formula, space group, system, measured, functional, remark, result
gamma-copper(I) chloride, -, -, "a = 5.406 Å (γ, cubic, 298 K), density 4139 kg/m³", DFT (PBEsol), -, unit-cell parameter a 5.311 Å; density 4.388 g/cm³; mean nearest-neighbor separation 2.300 Å; shortest interatomic distance 2.300 Å
Zr₄Ge₃Sn, "P3m1, trigonal", "(0001) biaxial strain ε∥ = +2.4%, ordered-cell indexing", -, DFT (PBEsol), -, density of states within about 0.4 eV of the Fermi energy 0.771 states/eV per atom
IrNiSi₂, "Pmn2₁, orthorhombic", "(100) facet, slab thickness = 5.2 Å", -, DFT (PBE), -, mean nearest-neighbor separation 2.310 Å; height difference between the highest and lowest nuclei in the film 3.427 Å; shortest interatomic distance 2.267 Å
SnGeSSe, R3m, "neutral Se-on-Sn antisite, 28-atom cell", -, LAK, -, computed widest DOS gap near the Fermi level EF 0.386 eV; computed E_gap (HOMO-LUMO) 0.000 eV
Co4Pt2TiNiAl8, Imm2, -, -, DFT (PBE), -, average bond length from Ti to its 14 closest atoms 2.788 Å
rock-salt LaAs, Fm-3m, "neutral La vacancy, 32-atom cell, La-rich", -, vdW-DF, doubtful: it includes the strain energy of another functional's geometry, defect formation energy 6.30 eV
In₃PAsSb, "Cm, monoclinic", "(010) facet, slab thickness = 8.7 Å", -, DFT-LDA, -, ionization energy 5.02 eV
KO₃Br, "R3m, rhombohedral", "neutral oxygen vacancy (VO), 45-atom cell, μi = μi(pure element)", -, vdW-DF-cx, doubtful: it includes the strain energy of another functional's geometry, defect formation energy 0.81 eV
SnGe₂SeTe₂, "P3m1, trigonal", "germanium-site indium (InGe) (next to 6 Te), 1/8 substitution", -, SevenNet-0 (machine-learned potential), -, ΔE_sub -0.36 eV
TiNbGe4, Amm2, -, -, DFT (PBE), -, formation energy -0.30 eV per atom
LiAg₃Pd₂H₄, "Amm2, orthorhombic", -, -, r2SCAN meta-GGA, -, density of states within about 0.2 eV of the Fermi energy 0.113 states/eV per atom
ZnTe (zinc telluride), "P6₃mc, hexagonal", "neutral zinc vacancy (VZn) (site 1 of 3), 36-atom simulation cell, Te-rich chemical potentials", -, DFT (PBEsol), -, defect formation energy 1.41 eV
GaAlP₂, "P4̄m2, tetragonal", "neutral native gallium interstitial (Gaᵢ), 32-atom cell, μi = μi(pure element)", -, DFT (PBEsol), -, defect formation energy 3.32 eV
Ge₂SSe, "P2₁/m, monoclinic", "two-dimensional structure, 3L", -, DFT-LDA, -, electron affinity (EA) 3.85 eV
ZrTiV₂Si₈, "C222, orthorhombic", -, -, AM05, -, density of states within about 0.4 eV of the Fermi energy 0.337 states/eV per atom; ΔH_mix relative to TiVSi₄ (F222) and ZrVSi₄ (F222) 3.566 meV/atom
Si₃H, -, "two-dimensional structure, F substituted for the outermost H atoms", -, WC, -, ionization energy 6.57 eV
Be₂Zn₄Te₃Se₃, "Cm, monoclinic", -, -, DFT (PBEsol), -, average bond length from Te to its 4 closest atoms 2.523 Å
SnSeS, "Imma, orthorhombic", -, -, DFT (PBEsol), -, ΔH_mix relative to SnS₂ (Fd3̄m) and SnSe₂ (Fd3̄m) 2.750 meV/atom
Mg₄SnGeSi₂N₈, "P1, triclinic", "neutral silicon vacancy (VSi) (site 1 of 2), 32-atom cell, μi = μi(pure element)", -, r2SCAN+rVV10, doubtful: it includes the strain energy of another functional's geometry, defect formation energy 11.17 eV
Ti₂ZrCN₂, "I4mm, tetragonal", "nitrogen-site sulfur (SN) (next to 2 Ti and 4 Zr), 1/10 substitution", -, DFT (PBEsol), -, density of states within about 0.4 eV of the Fermi energy 0.329 states/eV per atom
NbRh, P4/mmm, "Mo substituting for Nb, 1 in 16", -, DFT-LDA, -, density of states within about 0.4 eV of the Fermi energy 0.833 states/eV per atom
Sn₂SSe, "Pmn2₁, orthorhombic", "(100) facet, slab thickness = 4.1 Å", -, RPBE, -, electron affinity (EA) 3.82 eV
1T-tantalum disulfide, -, "two-dimensional structure, 1-layer", TaS2 (P-3m1): work function 5.2 eV, DFT-LDA, -, work function φ 5.26 eV
Ni₂AsSb, "P6̄m2, hexagonal", -, -, DFT (PBEsol), -, unit-cell parameter a 3.762 Å; c lattice constant 5.023 Å
MgZnO₂, "P3m1, trigonal", "(112̄0) facet, slab thickness = 4.9 Å", -, DFT (PBE), -, electron affinity (EA) 2.98 eV
InGaAl₂O₆, "R3, rhombohedral", -, -, LAK, doubtful: it includes the strain energy of another functional's geometry, ΔH_mix relative to GaAlO₃ (R3c) and InAlO₃ (R3c) 17.77 meV/atom
Bi₂Te₃ (bismuth telluride), "R3̄m, rhombohedral", "two-dimensional structure, 1-layer", Bi2Te3 (R-3m): ionisation energy 5.3 eV (photoemission threshold), PBE+D3(BJ), -, ionization energy 5.39 eV
KAg₃Se₂, "C2/m, monoclinic", -, volume 23.98 Å³/atom (diffraction), MACE-MPA-0 (machine-learned potential), -, atomic volume 25.1 Å^3/atom
Ru₅Ir, "R32, rhombohedral", "iridium-site copper (CuIr), 1/4 substitution", -, PET-OMat-S (machine-learned potential), -, ΔE_sub 1.26 eV
Nb₂Mo₂CN₃, "P3m1, trigonal", -, -, DFT (PBEsol), -, unit-cell parameter a 2.884 Å; c lattice constant 11.46 Å
Si₈C₇Ge, "Pm, monoclinic", "silicon-site gallium (GaSi) (site 1 of 8), 1/16 substitution", -, DFT (PBE), -, unit-cell parameter a 7.700 Å; unit-cell edge length b 3.135 Å; c lattice constant 7.737 Å; mean distance between the dopant and its 4 nearest neighbours 2.070 Å; ΔV_atom/V_atom 0.970 %
HfTiSi₂, "Pmn2₁, orthorhombic", "(100) facet, slab thickness = 5.5 Å", -, SevenNet-l3i5 (machine-learned potential), -, E_surf 1.87 J/m2